formula	space group	system	experimental value	method	result
tin monoxide (SnO)	-	2D form	-	PBEsol	electron affinity 2.52 eV
ScRbF$_4$	P4/mbm	on the lattice of RbAlF4	-	PBE	mean distance to the nearest neighbour 2.120 Å; mean distance from the Sc site to its 6 nearest neighbours 1.966 Å
ordered In$_{0.25}$Ga$_{0.75}$Se	P3m1	-	-	LDA	theoretical band gap 0.38 eV
Nb$_2$CSn MAX phase	-	-	-	PET-OMAD-S (machine-learned potential)	formation energy -0.53 eV per atom
potassium hexachlorotungstate(IV) (K$_2$WCl$_6$)	Fm-3m	-	-	PET-MAD-S 1.6 (machine-learned potential)	elastic constant C11 12.01 GPa; elastic constant C12 18.73 GPa; elastic constant C44 -1.37 GPa
GaAl3As3Sb	R3m	-	-	LDA	theoretical smallest direct gap 0.282 eV
Ru$_2$Ba$_3$O$_7$	I4/mmm	+2% uniaxial strain along [001]	-	MACE-MPA-0 (machine-learned potential)	volume 15.0 Å³ per atom
Y$_5$Sb$_3$	P6$_3$/mcm	+2% uniaxial strain along [1-100]	unstrained Y5Sb3 (P63/mcm): a = 8.889, c = 6.326 Å (powder X-ray diffraction)	PBEsol	lattice constant a 8.996 Å; lattice constant c 6.212 Å; density 6.263 g/cm³; mean distance to the nearest neighbour 3.050 Å; shortest distance from Y to its first shell of neighbours 3.020 Å; longest distance from Y to its first shell of neighbours 3.913 Å